{"formula": "Ba8SrPt4", "sg": "P-1", "case": "neutral C interstitial, 26-atom cell", "xc": "optPBE-vdW", "average DOS within approximately ±0.4 eV of the Fermi level [states/eV per atom]": 0.670}
{"formula": "Ti8CN4", "sg": "P-4m2", "case": "Nb_Ti (site 4 of 4), substituted fraction x = 1/16", "xc": "DFT (PBEsol)", "average DOS within approximately ±0.4 eV of the Fermi level [states/eV per atom]": 0.539}
{"formula": "(100)-oriented Ag2InGaSe2Te2 surface", "sg": "C2", "case": "6.2 Å thick layer", "xc": "hybrid DFT (HSE06)", "remark": "doubtful: the cells may differ in a second way, such as a distortion that only some of them made, so their differences needn't come from the stated change", "surface energy γ [J/m2]": 0.5}
{"formula": "WRh3", "sg": "P63/mmc", "xc": "DFT-LDA", "average DOS within approximately ±0.4 eV of the Fermi level [states/eV per atom]": 0.688}
{"formula": "In7GaP7As", "sg": "Pm", "case": "Vac_In^{×} (site 5 of 7), supercell of 32 atoms", "xc": "DFT (r2SCAN)", "mean outward NN displacement Δr around the defect [Å]": -0.124, "displacement d_max of the most displaced host atom [Å]": 0.381}
{"formula": "Hf4S3Se5", "sg": "Pm", "case": "Bi_Se (site 2 of 5), substituted fraction x = 1/10", "xc": "CAM-B3LYP", "remark": "doubtful", "net μ_spin per cell [μ_B]": 0.500, "max. atomic spin moment ms [μ_B]": 0.170}
{"formula": "FeMnCo2Ni8", "sg": "P-31m", "xc": "MEAM (force field)", "C44 [GPa]": 73.24, "maximum zone-centre vibrational frequency of the computational cell [cm-1]": 291.3, "Poisson's ratio (Hill)": 0.307, "isotropic aggregate VP [km s⁻¹]": 5.894, "polycrystalline transverse sound velocity [km s⁻¹]": 3.113, "θD from the mean sound velocity [K]": 463.6}
{"formula": "(001)-oriented YWN3 surface", "sg": "C2/c", "case": "8.7 Å thick layer", "xc": "DFT (PBEsol)", "surface energy γ [J/m2]": 1.7}
{"formula": "(110)-oriented HgSnBi2 surface", "sg": "Fm-3m", "case": "10.8 Å thick layer", "xc": "hybrid DFT (HSE06)", "remark": "doubtful", "average DOS within approximately ±0.2 eV of the Fermi level [states/eV per atom]": 0.462}
{"formula": "GdVO4 (gadolinium vanadate)", "case": "thin film exposing the (100) face, ≈7 Å thick, O → Se substitution at the outermost O sites", "xc": "hybrid DFT (HSE06)", "ionization energy [eV]": 6.1}
{"formula": "(111)-oriented La2NiGa6 surface", "sg": "Fm-3m", "case": "10.2 Å thick layer", "xc": "DFT (PBEsol)", "electron work function [eV]": 3.9}
{"formula": "Zr2Pt3NiSi4", "sg": "P-4m2", "case": "Vac_Pt^{×} (5-fold site), supercell of 40 atoms", "xc": "hybrid DFT (HSE06)", "average DOS within approximately ±0.4 eV of the Fermi level [states/eV per atom]": 0.296}
{"formula": "(100)-oriented SrCl4 surface", "sg": "P-1", "case": "15.3 Å thick layer", "xc": "DFT (PBEsol)", "calculated minimum direct band gap [eV]": 2.560}
{"formula": "In5Al3Sb8", "sg": "Pm", "case": "Vac_In^{×} (site 3 of 5), 32-atom host supercell, chemical potentials taken from the elemental phases", "xc": "DFT (PBEsol)", "remark": "doubtful", "ΔEf [eV]": 2.1}
{"formula": "Pd2MnTe4", "sg": "I41/amd", "case": "Sb_Te, substituted fraction x = 1/16", "xc": "DFT (PBEsol)", "average DOS within approximately ±0.4 eV of the Fermi level [states/eV per atom]": 0.640, "spin polarization near the Fermi level [%]": -12.65, "net μ_spin per cell [μ_B]": 10.21, "max. atomic spin moment ms [μ_B]": 3.045}
{"formula": "Cs2SnBr4I2", "sg": "I4/mmm", "case": "I_Br^{×}, supercell of 36 atoms", "xc": "DD-r2SCANH", "remark": "doubtful", "calculated max. energy gap near EF [eV]": 2.633, "measured": "Cs2SnBr4I2 (alloy, Fm-3m): optical gap = 1.63 eV (film, UV-vis-NIR absorption edge)"}
{"formula": "Pt4Au", "sg": "I4/m", "xc": "optPBE-vdW", "remark": "doubtful: it includes the strain energy of another functional's geometry", "E_form [eV atom⁻¹]": 0.1}
{"formula": "MgFeRh4Al2", "sg": "P4/mmm", "case": "Ga substituting for Al (site 1 of 2), 1 in 8", "xc": "DFT (PBEsol)", "average DOS within approximately ±0.4 eV of the Fermi level [states/eV per atom]": 0.331, "spin polarization near the Fermi level [%]": -6.18, "net μ_spin per cell [μ_B]": 17.25, "max. atomic spin moment ms [μ_B]": 3.197}
{"formula": "Hf4Co7Ge6", "sg": "Im-3m", "case": "Nb_Co (6-fold site), substituted fraction x = 1/14", "xc": "hybrid DFT (HSE06)", "energy of substitution [eV]": -0.3}
{"formula": "La2Y3GaSe4", "sg": "Cm", "xc": "N12", "remark": "doubtful: it includes the strain energy of another functional's geometry", "excess enthalpy over a mechanical mixture of I4/m La5GaSe4 and I4/m Y5GaSe4 [meV per atom]": 20.14}
{"formula": "CuBiO3", "sg": "Pnma", "case": "(100) surface, 9.9 Å film", "xc": "DFT (r2SCAN)", "remark": "doubtful: it includes the strain energy of another functional's geometry", "surface energy γ [J/m2]": 0.4}
{"formula": "Zr3MnIn6", "sg": "Pm", "xc": "DFT (r2SCAN)", "mean bond length at the Mn site for 12-fold coordination [Å]": 3.095, "mean bond length at the Zr site for 12-fold coordination [Å]": 3.144}
{"formula": "Sc4Zn6SiGe", "sg": "Fmm2", "xc": "DFT-LDA", "atomic volume [Å³/atom]": 16}
{"formula": "Al2MoO6", "sg": "P42/mnm", "case": "(001) surface, 12.9 Å film", "xc": "hybrid DFT (HSE06)", "electron affinity χ [eV]": 3.4}